First-principles data

Crystal  Space group  System  Method  Remark  Result  experiment
monoclinic Fe₂CoNiB₄  Pm, monoclinic  under +2.4% shear between [100] and [010]  PBEsol  -  average nearest-neighbor distance 1.940 Å; shortest center-to-vertex distance in the Co coordination polyhedron 2.071 Å; first-shell Co bond distance (max.) 2.128 Å  -
t-zirconia  -  biaxially strained by -3.6% in the (001) plane  PBE  -  cell parameter a 3.481 Å; length of lattice vector c 5.369 Å; density 6.291 g/cm3; average nearest-neighbor distance 2.034 Å; shortest center-to-vertex distance in the Zr coordination polyhedron 2.034 Å; first-shell Zr bond distance (max.) 2.034 Å  unstrained ZrO2 (P42/nmc): a = 3.599, c = 5.159 Å (powder X-ray diffraction); unstrained ZrO2 (tetragonal, P42/nmc): density 6.16 g/cm³
MgZnSiO4  I212121  +1% uniaxial strain along [010]  PBEsol  -  E(ε) − E(0) 0.107 meV/atom; uniaxial tensile stress (negative in compression) 0.444 GPa  -
AlB5N6  Amm2  -  GFN1-xTB (tight binding)  doubtful: it relaxed to a cell whose proportions differ from the given one's by over 8%  average volume per atom 11 Å³ per atom  -